DFT results

LaY2Co2 intermetallic [C2/m] by PBEsol -> calculated band gap 0.00 eV
Bi2HfO4Br2 [I4/mmm] by r2SCANh -> calculated band gap 3.27 eV
SrSb2O4 [C2/c] by r2SCAN+rVV10 -> calculated band gap 1.98 eV
BaHgSe2 [C2/m] by r2SCAN+rVV10 -> calculated band gap 1.74 eV [measured: BaHgSe2 (Pmc21): band gap = 1.56 eV (optical diffuse reflectance spectroscopy)]
Y2SnICl [P2/m] by HSE06 -> calculated band gap 0.19 eV
Ba2NdBiO6 (barium neodymium bismuth oxide) [Fm-3m] by PBE (remark: 4f levels left out) -> calculated band gap 2.08 eV
AgPb2BiTe4 [Cmmm] by HSE06 -> calculated band gap 0.00 eV
LiAgAl2S4 (lithium silver aluminum sulfide) [Pc] by r2SCAN -> calculated band gap 3.39 eV
V6WRe intermetallic [Pm-3] by r2SCAN -> calculated band gap 0.00 eV
tetragonal WO3 [P4/nmm] by HSE06 -> calculated band gap 1.74 eV [measured: WO3 (phase not stated): band gap = 2.7 eV (indirect, approximate)]
LiBaSeF [P4/nmm] by HSE06 -> calculated band gap 4.13 eV
RbPF6 [P6_3mc] by an optimally tuned hybrid with spin-orbit coupling -> calculated band gap 14.55 eV
CsLa2I5 [I4/mcm] by HSE06+D3 -> calculated band gap 0.76 eV
PdSnTe [Pca21] by r2SCAN+rVV10 -> calculated band gap 0.00 eV
LiScF4 (lithium scandium fluoride) [Cccm] by r2SCAN -> calculated band gap 7.22 eV
Ba2PI [R-3m] by HSEsol -> calculated band gap 1.83 eV
Rb2RhCl6 (rubidium rhodium chloride) [Fm-3m] by r2SCAN+rVV10 -> calculated band gap 0.00 eV
Gd2ReC2 [Pnma] by r2SCAN -> calculated band gap 0.00 eV
vacancy-ordered double perovskite Cs2TeCl6 [Fm-3m] by HSE06 -> calculated band gap 3.29 eV [measured: optical gap = 2.51 eV (powder, optical absorption edge)]
Tl2ZnSiSe4 [I-42m] by DD-r2SCANH with spin-orbit coupling -> calculated band gap 1.08 eV
Cs2PtAs2 (cesium platinum arsenide) [Cmcm] by HSE06 -> calculated band gap 0.00 eV
RbLuHf2O6 (rubidium lutetium hafnium oxide) [P2_1/m] by HSE06 -> calculated band gap 5.76 eV
TlAgS [Cmcm] by HSE06 -> calculated band gap 1.46 eV
ThRhAs (thorium rhodium arsenide) [F-43m] by HSE06 -> calculated band gap 1.19 eV
BeAl2O4 [R-3m] by HSE06 -> calculated band gap 8.55 eV [measured: BeAl2O4 (Pnma): band gap = 9.0 eV (approximate value)]
Ba2CaMoO6 (barium calcium molybdenum oxide) [I4/m] by PBEsol -> calculated band gap 2.25 eV
NaAg2F3 [R-3m] by DD-RSH-CAM with spin-orbit coupling -> calculated band gap 4.30 eV
CsAuIBr2 [I4/mmm] by HSE06 -> calculated band gap 0.93 eV
Sr3Ir(CN)3 [P63/m] by r2SCAN -> calculated band gap 1.10 eV
Ag2PdBr6 [Pnnm] by HSEsol -> calculated band gap 1.12 eV
Li8Pd9Pb3 intermetallic [R-3m] by PBE -> calculated band gap 0.00 eV
YbIr [Pm-3m] by PBE -> calculated band gap 0.00 eV